Calculated properties

DFT (LDA) predicts that gamma-phosphorus(V) nitride (-1.2% isotropic strain within the (001) plane) has a volume per atom of 8.9 Å³/atom. As measured, unstrained P3N5 (Imm2) has a volume of 9.25 Å³/atom (diffraction).